{"formula": "hexagonal sodium antimonide", "xc": "GGA-PBEsol", "volume [Å^3/atom]": 29, "measured": "volume = 29.48 Å³/atom (diffraction)"}
{"formula": "PtAgCu₃(112̄0) surface", "sg": "R3m", "case": "4.1 Å thin film", "xc": "GGA-PBE", "avg. NN distance rNN [angstrom]": 2.530, "distance between the top and bottom atomic planes of the slab [angstrom]": 3.014, "minimum atomic pair distance r_min [angstrom]": 2.382}
{"formula": "Mo₂SSe₃", "sg": "P3m1", "case": "neutral selenium-on-sulfur antisite (Se_S), 24 atoms/cell", "xc": "HSE06@PBE", "computed maximum bandgap in the neighbourhood of the Fermi energy [eV]": 1.141, "computed energy gap between occupied and unoccupied states [eV]": 1.141}
{"formula": "SrAl4", "sg": "I4/mmm", "case": "Ge substituting for Al (4-fold site), 1 in 20", "xc": "GGA-PBEsol", "average DOS within approximately ±0.4 eV of the Fermi level [states/eV per atom]": 0.297}
{"formula": "PtPdGeSi", "sg": "Pmc21", "case": "(010) surface, 6.2 Å film", "xc": "GGA-PBE", "avg. NN distance rNN [angstrom]": 2.396, "distance between the top and bottom atomic planes of the slab [angstrom]": 4.793, "minimum atomic pair distance r_min [angstrom]": 2.327}
{"formula": "MoReS2Te2", "sg": "Cm", "xc": "PET-OMAD-S (machine-learned potential)", "remark": "doubtful: it includes the strain energy of another functional's geometry", "E_form [eV atom⁻¹]": -0.4}
{"formula": "PbCdSeTe", "sg": "R3m", "xc": "HSE06@PBE", "computed bandgap energy [eV]": 0.5}
{"formula": "LaSnPb₂", "sg": "P4/mmm", "xc": "rev-vdW-DF2", "polycrystalline shear modulus in the Voigt-Reuss-Hill approximation [GPa]": 19.63, "polycrystalline Young's modulus (Hill) [GPa]": 51.88, "maximum zone-centre phonon frequency ω_max of the modelled cell [cm⁻¹]": 118.5, "ΔH_mix relative to LaPb₃ (Pm3̄m) and LaSn₃ (Pm3̄m) [meV/atom]": 2.222, "polycrystalline Poisson's ratio ν (Hill average)": 0.321, "speed of sound (longitudinal, polycrystalline) [km/s]": 2.859}
{"formula": "Ta2O5", "sg": "Cmmm", "case": "(010) surface, 13.0 Å film", "xc": "GGA-PBE", "E_vac − E_CBM [eV]": 4.8, "measured": "Ta2O5 (phase not stated): electron affinity = 3.2 eV"}
{"formula": "niobium", "sg": "Im3̄m", "case": "substitutional hafnium atom (Hf_Nb), on 1 of 32 sublattice sites", "xc": "GGA-PBE", "substitution energy [eV]": 0.2}
{"formula": "MoSiC₂(112̄0) surface", "sg": "P3m1", "case": "6.2 Å thin film", "xc": "r²SCAN+rVV10", "workfunction [eV]": 4.6}
{"formula": "Cu2TlTe2", "sg": "I4/mmm", "xc": "SevenNet-0 (machine-learned potential)", "volume [Å^3/atom]": 25}
{"formula": "PdTa₂Se₅", "sg": "Cmcm", "case": "isolated sheet, 2 layers thick", "xc": "PBE+D3(BJ)", "avg. NN distance rNN [angstrom]": 2.553, "separation of the outermost nuclei along the surface normal [angstrom]": 11.30, "average layer spacing d_avg [angstrom]": 6.455}
{"formula": "delafossite PdCoO₂", "sg": "R3̄m", "case": "neutral vacancy on the cobalt sublattice (V_Co), 28-atom supercell, referenced to the pure elements", "xc": "GGA-PBEsol", "formation energy E_f [eV]": 3.0}
{"formula": "WMoN(110) surface", "sg": "I4₁md", "case": "6.0 Å thin film", "xc": "GGA-PBE", "average DOS within approximately ±0.2 eV of the Fermi level [states/eV per atom]": 0.822}
{"formula": "GeHfO4", "sg": "P63mc", "case": "neutral Ge-on-Hf antisite, 36-atom cell", "xc": "r²SCAN", "average displacement of first-nearest-neighbor atoms away from the defect site [angstrom]": -0.185, "largest displacement magnitude among host-lattice atoms [angstrom]": 0.202}
{"formula": "SnSi₂Ge₃(100) surface", "sg": "I4̄m2", "case": "slab thickness 6.1 Å, H-passivated", "xc": "GGA-PBE", "computed minimum direct energy gap [eV]": 1.136}
{"formula": "β-tungsten diphosphide(010) surface", "case": "5.6 Å thin film", "xc": "rev-vdW-DF2", "average DOS within approximately ±0.2 eV of the Fermi level [states/eV per atom]": 0.786}
{"formula": "AlYO3", "sg": "P3m1", "xc": "HSE", "computed maximum bandgap in the neighbourhood of the Fermi energy [eV]": 4.127, "computed energy gap between occupied and unoccupied states [eV]": 4.127}
{"formula": "Ti₅NbN₆(100) surface", "sg": "C2/m", "case": "19.1 Å thin film", "xc": "GGA-PBEsol", "average DOS within approximately ±0.2 eV of the Fermi level [states/eV per atom]": 0.431}
{"formula": "tungsten disulfide", "sg": "P6₃/mmc", "case": "isolated sheet, 3 layers thick", "xc": "HSE06@PBE", "ionization energy [eV]": 5.3, "measured": "WS2 (R3m): ionisation energy = 5.74 eV (film, 1 layer)"}
{"formula": "NaBeAs", "sg": "P63/mmc", "case": "(11-20) surface, 3.8 Å film", "xc": "GGA-PBE", "ionization energy [eV]": 4.0}
{"formula": "Sr₂HfTiO₆", "sg": "P4mm", "xc": "SevenNet-l3i5 (machine-learned potential)", "stiffness matrix element C44 [GPa]": 73.16, "maximum zone-centre phonon frequency ω_max of the modelled cell [cm⁻¹]": 789.5}
{"formula": "monoclinic Y2O3", "sg": "C2/m", "case": "(100) surface, 18.2 Å film", "xc": "HSE", "ionization energy [eV]": 6.1}
{"formula": "FeCoTe2", "sg": "P-4m2", "xc": "DFT-LDA", "remark": "doubtful: it includes the strain energy of another functional's geometry", "E_form [eV atom⁻¹]": 0.0}
{"formula": "SrPd₂As₂", "sg": "P4/nmm", "xc": "WC", "computed bandgap energy [eV]": 0.0, "measured": "SrPd2As2 (ThCr2Si2 type, collapsed tetragonal, I4/mmm): band gap = 0 eV (a metal, no gap)"}
{"formula": "GaAl₂PAs₂(010) surface", "sg": "Imm2", "case": "18.0 Å thin film", "xc": "HSE06@PBE", "ionization energy [eV]": 5.7}
{"formula": "Bi₂Sb₂S₃Se₃", "sg": "Cm", "case": "selenium-site arsenic (As_Se) (site 1 of 3), on 1 of 9 sublattice sites", "xc": "PBE+D3(BJ)", "substitution energy [eV]": 1.3}
{"formula": "AgP₂VSe₆", "sg": "C2", "case": "isolated sheet, 2 layers thick", "xc": "r²SCAN+D3(BJ)", "remark": "doubtful: the cells may differ in a second way, such as a distortion that only some of them made, so their differences needn't come from the stated change", "E_vac − E_CBM [eV]": 5.0}
{"formula": "WMoSi₄", "case": "slab cut parallel to the (010) plane, ~8 Å slab cut parallel to {001} of the tetragonal parent structure, with Al occupying the outermost Si sites", "xc": "PW91", "workfunction [eV]": 3.3}
{"formula": "Ga₂Al₃P₂As₃(100) surface", "sg": "Imm2", "case": "5.9 Å thin film", "xc": "PBE+D3", "remark": "doubtful: it includes the strain energy of another functional's geometry", "surface energy per unit area [J m⁻²]": 1.0}
{"formula": "InGa₂Al₂As₅", "sg": "I4̄m2", "xc": "PET-OMAD-S (machine-learned potential)", "stiffness matrix element C44 [GPa]": 43.02}